| Crystal | Space group | System | measured | Method | Result |
|---|---|---|---|---|---|
| RuNi intermetallic | P2/m | - | - | GGA-PBE | calculated density 10.68 g/cc; average nearest-neighbor distance 2.544 angstrom; unit-cell parameter a 4.455 angstrom; lattice parameter b 2.613 angstrom; lattice constant c 6.402 angstrom; lattice parameter β (conventional cell) 90.07 degrees |
| cupric oxide | Cmcm | P = 1 GPa | CuO (tenorite, C2/c) at ambient pressure: density = 6.5 g/cm³ (mineral specific gravity) | LDA | calculated density 6.593 g/cc; average nearest-neighbor distance 1.822 angstrom; shortest interatomic distance involving Cu 1.820 angstrom |
| SnSi3O8 | P-4m2 | - | - | r²SCAN | calculated density 2.365 g/cc; average nearest-neighbor distance 1.629 angstrom; unit-cell parameter a 5.414 angstrom; lattice constant c 7.928 angstrom; average nearest-neighbor distance at the 4-coordinate Sn site 1.892 angstrom |
| AgAl2NbCo8 intermetallic | P3m1 | - | - | GGA-PBEsol | calculated density 8.403 g/cc; average nearest-neighbor distance 2.423 angstrom; unit-cell parameter a 4.661 angstrom; lattice constant c 7.627 angstrom; average nearest-neighbor distance at the 16-coordinate Ag site 2.765 angstrom |
| BTO | P6_3/mmc | - | BaTiO3 (P4mm): density = 6.017 g/cm³ | r²SCAN | calculated density 5.270 g/cc; average nearest-neighbor distance 2.154 angstrom; unit-cell parameter a 5.788 angstrom; lattice constant c 5.065 angstrom; average nearest-neighbor distance at the 2-coordinate O site 1.968 angstrom |
| lutetium cobalt phosphide (LuCo3P2) | P6/mmm | - | - | GGA-PBE | calculated density 8.899 g/cc; average nearest-neighbor distance 2.374 angstrom; unit-cell parameter a 5.094 angstrom; lattice constant c 3.435 angstrom; average nearest-neighbor distance at the 18-coordinate Lu site 3.028 angstrom |
| tungsten trisulfide | P2_1/c | - | - | GGA-PBE | calculated density 4.114 g/cc; average nearest-neighbor distance 2.228 angstrom; unit-cell parameter a 7.772 angstrom; lattice parameter b 8.227 angstrom; lattice constant c 8.294 angstrom; lattice parameter β (conventional cell) 121.5 degrees |
| B5 N6 Sc1 | P-6m2 | - | - | PBE+D3(BJ) | calculated density 2.486 g/cc; average nearest-neighbor distance 1.584 angstrom; unit-cell parameter a 2.743 angstrom; lattice constant c 18.76 angstrom; average nearest-neighbor distance at the 3-coordinate Sc site 1.584 angstrom |
| manganese disilicide | I4/mmm | - | MnSi2 (tetragonal): density = 5.24 g/cm³ | GGA-PBE | calculated density 5.202 g/cc; average nearest-neighbor distance 2.427 angstrom; unit-cell parameter a 3.104 angstrom; lattice constant c 7.362 angstrom; shortest interatomic distance involving Mn 2.481 angstrom |
| TaNb3As2N2 | Cm | - | - | GGA-PBEsol | calculated density 9.554 g/cc; average nearest-neighbor distance 2.338 angstrom; unit-cell parameter a 11.75 angstrom; lattice parameter b 3.050 angstrom; lattice constant c 6.427 angstrom; lattice parameter β (conventional cell) 105.9 degrees |
| rocksalt indium phosphide | Fm-3m | - | InP (cubic, F-43m): density = 4.79 g/cm³ | GGA-PBE | calculated density 5.701 g/cc; average nearest-neighbor distance 2.769 angstrom; unit-cell parameter a 5.538 angstrom; average nearest-neighbor distance at the 6-coordinate P site 2.769 angstrom |
| O5 P1 Sb1 | Cc | - | - | GGA-PBE | calculated density 3.153 g/cc; average nearest-neighbor distance 1.670 angstrom; unit-cell parameter a 6.364 angstrom; lattice parameter b 18.57 angstrom; lattice constant c 4.847 angstrom; lattice parameter β (conventional cell) 121.2 degrees |
| Ba6 N2 P1 Sb1 | P4/mmm | - | - | GGA-PBEsol | calculated density 5.239 g/cc; average nearest-neighbor distance 2.925 angstrom; unit-cell parameter a 5.421 angstrom; lattice constant c 10.84 angstrom; average nearest-neighbor distance at the 2-coordinate Ba site 2.710 angstrom |
| cubic gallium antimonide | - | - | density = 5.614 g/cm³ (zincblende), a = 6.09 Å (single crystal, 300 K) | GGA-PBE | calculated density 5.296 g/cc; average nearest-neighbor distance 2.692 angstrom; unit-cell parameter a 6.216 angstrom; average nearest-neighbor distance at the 4-coordinate Sb site 2.692 angstrom |
| zirconium tin telluride (ZrSnTe) | P4/nmm | - | density = 7.826 g/cm³ (tetragonal, calculated from X-ray cell), a = 4.055, c = 8.711 Å | PBE+D3(BJ) | calculated density 7.871 g/cc; average nearest-neighbor distance 2.980 angstrom; unit-cell parameter a 4.050 angstrom; lattice constant c 8.684 angstrom; average nearest-neighbor distance at the 8-coordinate Sn site 2.964 angstrom |
| RhNiCuAl3 intermetallic | Amm2 | - | - | r²SCAN | calculated density 6.692 g/cc; average nearest-neighbor distance 2.512 angstrom; unit-cell parameter a 2.922 angstrom; lattice parameter b 4.150 angstrom; lattice constant c 12.53 angstrom; average nearest-neighbor distance at the 8-coordinate Rh site 2.561 angstrom |